{"formula": "Sc2CS", "sg": "No. 156", "xc": "DFT (PBEsol)", "remark": "doubtful; without LO-TO splitting", "highest phonon wavenumber at q = 0 (without LO–TO splitting) [1/cm]": 655}
{"formula": "Cu2Ni", "sg": "No. 225", "case": "on the lattice of NiPt2", "xc": "DFT-LDA", "remark": "without LO-TO splitting", "highest phonon wavenumber at q = 0 (without LO–TO splitting) [1/cm]": 204}
{"formula": "PdSr2O3", "sg": "No. 71", "case": "+2% uniaxial strain along [001]", "xc": "DFT (PBEsol)", "remark": "without LO-TO splitting", "highest phonon wavenumber at q = 0 (without LO–TO splitting) [1/cm]": 658}
{"formula": "Al3MoTi4", "sg": "No. 8", "xc": "EAM (force field)", "remark": "doubtful; without LO-TO splitting", "highest phonon wavenumber at q = 0 (without LO–TO splitting) [1/cm]": 279}
{"formula": "CdMg3O4", "sg": "Cm", "xc": "SevenNet-0 (machine-learned potential)", "remark": "without LO-TO splitting", "highest phonon wavenumber at q = 0 (without LO–TO splitting) [1/cm]": 524}
{"formula": "Al6InPAs6", "sg": "No. 44", "xc": "PET-MAD-S 1.6 (machine-learned potential)", "remark": "without LO-TO splitting", "highest phonon wavenumber at q = 0 (without LO–TO splitting) [1/cm]": 432}
{"formula": "A7 antimony", "case": "-1% biaxial strain in the (0001) plane", "xc": "SevenNet-0 (machine-learned potential)", "remark": "without LO-TO splitting", "highest phonon wavenumber at q = 0 (without LO–TO splitting) [1/cm]": 140, "observed": "unstrained Sb (rhombohedral beta-phase (grey arsenic type), R-3m): highest zone-centre phonon = 149.2 cm⁻¹ (Raman spectroscopy)"}
{"formula": "ordered AlP0.875As0.125", "sg": "No. 8", "xc": "DFT (PBE)", "remark": "without LO-TO splitting", "highest phonon wavenumber at q = 0 (without LO–TO splitting) [1/cm]": 425}
{"formula": "Al3GaN4", "sg": "Pm-3m", "xc": "SCAN", "remark": "doubtful; without LO-TO splitting", "highest phonon wavenumber at q = 0 (without LO–TO splitting) [1/cm]": 745}
{"formula": "Al4As3Sb", "sg": "Cm", "xc": "DFT (PBEsol)", "remark": "without LO-TO splitting", "highest phonon wavenumber at q = 0 (without LO–TO splitting) [1/cm]": 366}
{"formula": "WHfO5", "sg": "No. 107", "xc": "DFT (PBE)", "remark": "without LO-TO splitting", "highest phonon wavenumber at q = 0 (without LO–TO splitting) [1/cm]": 1002}
{"formula": "L12 AgAu3", "sg": "Pm-3m", "xc": "EAM (force field)", "remark": "without LO-TO splitting", "highest phonon wavenumber at q = 0 (without LO–TO splitting) [1/cm]": 149}
{"formula": "Ga4PN3", "sg": "No. 215", "case": "at 5 GPa", "xc": "DFT-LDA", "remark": "without LO-TO splitting", "highest phonon wavenumber at q = 0 (without LO–TO splitting) [1/cm]": 592}
{"formula": "AuBaTeF", "sg": "No. 129", "xc": "PBE+D3(BJ)", "remark": "without LO-TO splitting", "highest phonon wavenumber at q = 0 (without LO–TO splitting) [1/cm]": 233}
{"formula": "ordered Ga0.5Al0.5N", "sg": "No. 26", "xc": "PET-OMat-S (machine-learned potential)", "remark": "without LO-TO splitting", "highest phonon wavenumber at q = 0 (without LO–TO splitting) [1/cm]": 701}
{"formula": "NiFe2MnB2", "sg": "No. 42", "xc": "PET-OMat-S (machine-learned potential)", "remark": "without LO-TO splitting", "highest phonon wavenumber at q = 0 (without LO–TO splitting) [1/cm]": 532}
{"formula": "WSSe", "sg": "No. 164", "xc": "GFN1-xTB (tight binding)", "remark": "without LO-TO splitting", "highest phonon wavenumber at q = 0 (without LO–TO splitting) [1/cm]": 426, "observed": "WSSe (Janus 2H-type monolayer, P3m1): highest zone-centre phonon = 423 cm⁻¹ (monolayer, 10 K, Raman)"}
{"formula": "Cu3NaO2", "sg": "No. 166", "xc": "DFT (PBEsol)", "remark": "without LO-TO splitting", "highest phonon wavenumber at q = 0 (without LO–TO splitting) [1/cm]": 663}
{"formula": "ZnSnTe2", "case": "sheet, -1.5% biaxial strain in its plane", "xc": "DFT (PBE)", "remark": "without LO-TO splitting", "highest phonon wavenumber at q = 0 (without LO–TO splitting) [1/cm]": 207}
{"formula": "ordered Al0.5InGa0.5O3", "sg": "No. 146", "xc": "SevenNet-l3i5 (machine-learned potential)", "remark": "without LO-TO splitting", "highest phonon wavenumber at q = 0 (without LO–TO splitting) [1/cm]": 635}
{"formula": "B2AlP2As", "sg": "No. 156", "case": "+2.4% uniaxial strain along [0001]", "xc": "PET-MAD-S 1.6 (machine-learned potential)", "remark": "without LO-TO splitting", "highest phonon wavenumber at q = 0 (without LO–TO splitting) [1/cm]": 715}
{"formula": "BaSi (barium monosilicide)", "sg": "No. 63", "case": "at 1.5 GPa", "xc": "DFT (PBEsol)", "remark": "without LO-TO splitting", "highest phonon wavenumber at q = 0 (without LO–TO splitting) [1/cm]": 365}
{"formula": "Al2Ti", "sg": "No. 225", "xc": "PET-OMat-S (machine-learned potential)", "remark": "without LO-TO splitting", "highest phonon wavenumber at q = 0 (without LO–TO splitting) [1/cm]": 324}
{"formula": "Zn6CdO7", "sg": "No. 160", "xc": "MACE-MPA-0 (machine-learned potential)", "remark": "without LO-TO splitting", "highest phonon wavenumber at q = 0 (without LO–TO splitting) [1/cm]": 554}